Crystal, Symmetry, Functional, Remark, Bulk modulus B_0 [GPa], lab value
Hg3SSe2, "P31m, No. 157", Stillinger-Weber (force field), -, 57, -
Ca2LiO2Br, "R-3m, No. 166", SevenNet-0 (machine-learned potential), -, 60, -
NiLuZn, "P-62m, No. 189", SevenNet-l3i5 (machine-learned potential), -, 90, -
KSbF6, Fm-3m, PBEsol, -, 16, -
monoclinic Ga2S3, Cc, PET-OMAD-S (machine-learned potential), -, 32, "bulk modulus 49 GPa (powder, high-pressure X-ray diffraction data of Lai et al.)"
ordered Sc0.2In0.6Ga0.2N, "R3m, No. 160", PET-OMat-S (machine-learned potential), -, 128, -
Nb2CuGe, "P4/mmm, No. 123", HSE06, -, 176, -
Hf2NiGa3, "R-3m, No. 166", PET-OMat-S (machine-learned potential), -, 130, -
CsGaGeSeS3, P1, PBEsol, -, 25, -
YIn2AlN4, "Pm, No. 6", PET-OMAD-S (machine-learned potential), -, 137, -
Cu2AgZn, "Pm, No. 6", PBEsol, -, 138, -
TiNbMoAl, "P4mm, No. 99", HSE06, -, 167, -
In2At3, "I41/amd, No. 141", r²SCAN, -, 18, -
NaCa2TaO5, "Immm, No. 71", MACE-MPA-0 (machine-learned potential), -, 112, -
K2Te5, "C2/m, No. 12", PET-OMAD-S (machine-learned potential), -, 19, -
MgCaTe2, "P4/mmm, No. 123", PET-OMAD-S+D3(BJ) (machine-learned potential), -, 44, -
CoNbO3, "R-3, No. 148", PET-OMat-S (machine-learned potential), not the ground state, 136, -
Sr6HfO8, "Fm-3m, No. 225", PBEsol, -, 94, -
MgCd2S2Te, "P3m1, No. 156", SevenNet-l3i5 (machine-learned potential), -, 45, -
InGaAlAs3, P3m1, PBEsol+D3(BJ), -, 71, -
Ag3Cu5, Cmmm, PET-MAD-S 1.6 (machine-learned potential), -, 115, -
La2OS2, "Ibam, No. 72", PBEsol, -, 83, -
Nb2Os, "P-3m1, No. 164", MACE-MPA-0 (machine-learned potential), -, 274, -
Na6S2Se, "I4/mmm, No. 139", PBEsol+U, -, 28, -
Zn2AlPN4, I-4, PET-OMAD-S (machine-learned potential), -, 192, -
Sr2AgCu, R3m, MACE-MPA-0 (machine-learned potential), -, 19, -
VTi2SiC4, P3m1, PET-OMat-S (machine-learned potential), -, 175, -
Sr2CoZnO2Se2, "P3m1, No. 156", CHGNet 0.3.0+D3(BJ) (machine-learned potential), not the ground state, 56, -
Zr3PtAl3Si2, "P-62m, No. 189", PBEsol, -, 140, -
Na2ZnSiS4, "I-4, No. 82", PET-OMAD-S (machine-learned potential), -, 36, -
ordered Ba0.5Sr0.5Al2S2Se2, "C222, No. 21", PBEsol, -, 35, -
RbZnSb, "P-6m2, No. 187", PET-MAD-S 1.6 (machine-learned potential), -, 27, -